crystal; symmetry; case; theory; volume [Å³ per atom]; experiment
C6H18BGaO; P21/c; at 2 GPa; r2SCAN+D3(BJ)-ATM; 7.4; C6H18BGaO (P21/c) at ambient pressure: volume 9.26 Å³/atom (190 K, diffraction)
Cu3ScP2; P-3m1; -; HSE06 hybrid DFT; 14.1; -
Ga4Se3S2; C2/m; -; r2SCAN meta-GGA; 20.3; -
Zn2Cd2SeTe3; Fmm2; atomic ordering with C2 symmetry; Stillinger-Weber (force field); 29.5; -
Zn4CdSe3Te2; Cm; -; HSE06 hybrid DFT; 26.4; -
Ta2VSi2; P4/mbm; -; GGA-PBEsol; 14.7; -
In2Ga2P3As; Cc; -; HSE06 hybrid DFT; 23.5; -
Ir2Mo5Ti; P-4m2; +1.5% [100] uniaxial strain; MACE-MPA-0 (machine-learned potential); 15.3; -
UNa2O4; Cmmm; -; MACE-MPA-0 (machine-learned potential); 16.4; UNa2O4 (Pccn): volume 14.49 Å³/atom (diffraction)
GaCo2Ir2Mn2Si; P-4m2; -; GGA-PBEsol; 12.3; -
EuGe2-type BaSi2; -; under biaxial strain of -1.5% in the (11-20) plane; MS1; 25.1; unstrained BaSi2 (P-3m1): volume 25.20 Å³/atom (diffraction)
anti-rutile Ti2N; -; -4.5% [001] uniaxial strain; AM05; 11.7; unstrained Ti2N (P42/mnm): volume 12.37 Å³/atom (diffraction)
Rb3TaSeTe3; Cm; Cm order with 47% unlike pairs; PET-OMat-S (machine-learned potential); 43.8; -
half-Heusler TiNiGe; F-43m; -; SevenNet-l3i5 (machine-learned potential); 14.8; -
C5H8O3; C2/c; -; HSE06+D3; 8.5; volume 8.71 Å³/atom (100 K, diffraction)
GaRh3; Fm-3m; -; LAK; 15.0; -